Computed values

## ScGa2BP4 in #6
PET-OMat-S (machine-learned potential) results
volume: 20 Å³/atom

## ReTe2 in P63/mmc
rev-vdW-DF2 results
volume: 26 Å³/atom

## Ag2Ga2Se3Te in #156
PBE+D3(BJ) results
volume: 27 Å³/atom

## HoCo9Hg2 in #127
PBE results
volume: 14 Å³/atom

## MgAuP in #189
PBE results
volume: 18 Å³/atom

## V2RuFe in P4/mmm
PBEsol results
volume: 12 Å³/atom

## wurtzite beryllium oxide in #186, +1.6% biaxial strain in the (10-10) plane
MACE-MPA-0 (machine-learned potential) results
volume: 7 Å³/atom
measured: unstrained BeO (P63mc): volume 6.90 Å³/atom (diffraction)

## HgBi2TiO6 in #99
PBE+D3(BJ) results
volume: 15 Å³/atom

## In6AlP4As3 in R3m, +1% uniaxial strain along [0001]
PBEsol results
volume: 26 Å³/atom

## Sn2HfZrO6 in #123
RPBE results
volume: 15 Å³/atom

## CdZnSeTe in #156
PET-OMAD-S (machine-learned potential) results
volume: 28 Å³/atom

## InSc5N6 in #187
MACE-MPA-0 (machine-learned potential) results
volume: 14 Å³/atom

## Li3SeS2 in #123, at 15 GPa
PET-OMat-S (machine-learned potential) results
volume: 13 Å³/atom

## HfPdSe4 in #10
rev-vdW-DF2 results
volume: 23 Å³/atom

## Bi4S3Te3 in #12
r2SCAN+rVV10 results
volume: 31 Å³/atom

## t-selenium
PET-MAD-S 1.6+D3(BJ) (machine-learned potential) results
remark: doubtful: it relaxed to a cell whose proportions differ from the given one's by over 8%
volume: 28 Å³/atom
measured: volume 27.26 Å³/atom (diffraction)

## Ta5NbN6 in Cm, +3% uniaxial strain along [100]
PBEsol results
volume: 11 Å³/atom

## In2PSb in R3m, at 2 GPa
CHGNet 0.3.0 (machine-learned potential) results
remark: doubtful: it relaxed to a cell whose proportions differ from the given one's by over 8%
volume: 29 Å³/atom

## Ni2HgGe in #225
r2SCAN results
volume: 14 Å³/atom

## LuAg2 in I4/mmm
PBE results
volume: 21 Å³/atom

## Sr3SnTi2O9 in #123
PBE+U results
volume: 13 Å³/atom

## tetragonal lead titanate
LDA results
remark: doubtful: it relaxed to a cell whose proportions differ from the given one's by over 8%
volume: 12 Å³/atom
measured: volume 12.67 Å³/atom (158 K, diffraction)

## CrRh3 in Pm-3m
MACE-MPA-0 (machine-learned potential) results
volume: 14 Å³/atom

## phosphorus triiodide (PI3) in #148, -0.5% uniaxial strain along [1-100]
rev-vdW-DF2 results
volume: 37 Å³/atom